Calculated properties

Sr2MoCdO6 in Fm-3m was studied in DFT (PBEsol), where its shear modulus (Hill average) equals 33.91 GPa, its Young's modulus (Hill average) equals 93.96 GPa, its elastic constant C11 equals 237.6 GPa, its elastic constant C12 equals 86.14 GPa and its elastic constant C44 equals 18.45 GPa. Within OFR2, CoAu$_{2}$CuIn$_{2}$ in P3m1 is found to have a density of states within about 0.2 eV of the Fermi level of 0.641 states/eV per atom, a spin polarisation near the Fermi level of -45.01 % and a largest spin moment on one atom of 0.795 μB. Within DFT (r2SCAN), Pd$_{2}$In$_{3}$ in P6$_{3}$/mmc is found to have a formation energy of -0.43 eV per atom. Experimentally, Pd2In3 (P-3m1) has a formation enthalpy of -285 kJ/mol, or -0.591 eV per atom (at 300 K, by direct drop calorimetry). CaVCrB6 in Imm2 (-0.8% biaxial strain in the (001) plane) was studied in DFT (r2SCAN), where its lattice constant a equals 3.029 Å, its lattice constant b equals 6.633 Å, its lattice constant c equals 8.312 Å, its density equals 4.135 g/cm³, its mean distance to the nearest neighbour equals 1.955 Å and its shortest distance from V to its first shell of neighbours equals 2.149 Å. Within hybrid DFT (HSE06), In$_{2}$Al$_{4}$As$_{3}$P$_{3}$ in P3m1 ((0001) plane strained biaxially by -0.75%) is found to have a calculated smallest direct gap of 1.870 eV, a hole mass (harmonic mean over directions) of 0.296 m_e, an energy relative to the unstrained cell of 1.428 meV/atom and a mean in-plane stress, positive in tension of -1.245 GPa. Within DFT (r2SCAN), TaTiSi4 in P2/c (-1.5% biaxial strain in the (100) plane) is found to have a lattice constant a of 4.785 Å, a lattice constant b of 8.168 Å, a lattice constant c of 4.843 Å, a density of 6.812 g/cm³, a mean distance to the nearest neighbour of 2.515 Å and a shortest distance from Ta to its first shell of neighbours of 2.558 Å. Se$_{2}$S in P1 (-3.6% (001) biaxial strain, out-of-plane dimension fixed) was studied in r²SCAN+D3(BJ), where its hole mass (harmonic mean over directions) equals 0.879 m_e, its energy relative to the unstrained cell equals 7.387 meV/atom and its mean in-plane stress, positive in tension equals -1.155 GPa. Within PBEsol+D3(BJ), Na$_{2}$Hg$_{2}$CaBi$_{2}$ in R-3m is found to have a density of states within about 0.2 eV of the Fermi level of 0.355 states/eV per atom. Within GW (G₀W₀@LDA), K3SF in Pm-3m is found to have a calculated band gap of 4.30 eV. Mg$_{6}$Ir$_{2}$Ag in P-3m1 was studied in MACE-MPA-0 (machine-learned potential) (remark: without LO-TO splitting), where its highest zone-center phonon equals 312 cm⁻¹. ZnRhTe in F-43m ((110) plane strained biaxially by +2.4%) was studied in vdW-DF2 (remark: doubtful: the differences between the cells may be largely numerical noise or rounding), where its density of states within about 0.2 eV of the Fermi level equals 0.607 states/eV per atom. Within HSE06+D3, Al$_{6}$Se$_{5}$S in P3m1 (at 0.5 GPa) is found to have a calculated smallest direct gap of 3.147 eV and a hole mass (harmonic mean over directions) of 0.513 m_e. Within DFT (r2SCAN), In$_{2}$Ga$_{3}$Al$_{3}$N$_{8}$ in P3m1 is found to have a calculated smallest direct gap of 1.381 eV. hafnium triselenide in P2$_{1}$/m (-3% (001) biaxial strain, out-of-plane dimension fixed) was studied in DFT (r2SCAN) (remark: doubtful: the smearing may have much effect on the result), where its reflectance at 589 nm equals 34.53 %, its refractive index at 589 nm equals 3.365 and its extinction coefficient at 589 nm equals 1.226. Within GLLB-SC, AgF2H in R-3m is found to have a calculated band gap of 4.51 eV. BaTeBr in Immm was studied in PET-OMAD-S (machine-learned potential), where its lowest optical phonon at the zone centre (negative if imaginary) equals -27.77 cm⁻¹. Fe4PtPd in F-43m (+2% uniaxial strain along [001]) was studied in r²SCAN+rVV10, where its density of states within about 0.2 eV of the Fermi level equals 0.482 states/eV per atom, its spin polarisation near the Fermi level equals -53.13 %, its largest spin moment on one atom equals 2.852 μB, its energy relative to the unstrained cell equals 2.592 meV/atom and its uniaxial stress, positive in tension equals 3.250 GPa. Within hybrid DFT (HSE06), Pb$_{2}$CdSeTe$_{2}$ in I4/mmm (remark: doubtful: it includes the strain energy of another functional's geometry) is found to have a formation energy of -0.46 eV per atom. ZnIn$_{2}$SnSb$_{4}$ in Amm2 was studied in SCAN, where its calculated band gap equals 0.00 eV. Cd$_{4}$Zn$_{4}$Se$_{7}$Te in Pmm2 was studied in SOGGA, where its calculated smallest direct gap equals 0.582 eV. Zr$_{3}$Pd$_{4}$Sb$_{4}$ in I-42m was studied in PET-MAD-S 1.6 (machine-learned potential), where its formation energy equals -0.79 eV per atom. Within MACE-MPA-0 (machine-learned potential), Ti$_{2}$SiMoC$_{4}$ in P3m1 is found to have a bulk modulus of 152 GPa. rhombohedral bismuth telluride (uniaxial strain ε = +2.4% along [0001]) was studied in HSE06+D3, where its calculated band gap equals 0.99 eV. In the lab, unstrained Bi2Te3 (rhombohedral tetradymite, R-3m) shows a band gap of 0.17 eV. HfSn$_{4}$Se$_{10}$ in P-3m1 ((0001) plane strained biaxially by -0.75%) was studied in r²SCAN+D3(BJ), where its volume equals 25.8 Å³ per atom.